DFT results

DFT (LDA) gives hexagonal lanthanum oxysulfide an atomic volume of 19.0 A^3/atom. Experiment gives La2O2S (P-3m1) a volume of 19.70 Å³/atom (diffraction). DFT-PBE gives a sheet of ScGe$_{2}$SbS$_{5}$ (uniaxial ε = -2% along the shortest lattice translation) an average nearest-neighbor distance ⟨d$_{NN}$⟩ of 2.550 Å, a separation of the outermost nuclei along the surface normal of 12.52 Å, a minimum distance from Ge to its nearest neighbors of 2.524 Å, a longest Ge bond length in the first coordination shell of 2.932 Å and a resulting in-plane strain in the transverse direction of 2.143 %. PET-OMAD-S (machine-learned potential) predicts that cubic InPb (Pm-3m) (remark: without LO-TO splitting) has a highest optical phonon frequency at Γ of 79 cm^-1. MACE-MPA-0 (machine-learned potential) predicts that GaAs (gallium arsenide) has an atomic volume of 23.6 A^3/atom. Experiment gives it a volume of 22.59 Å³/atom (diffraction).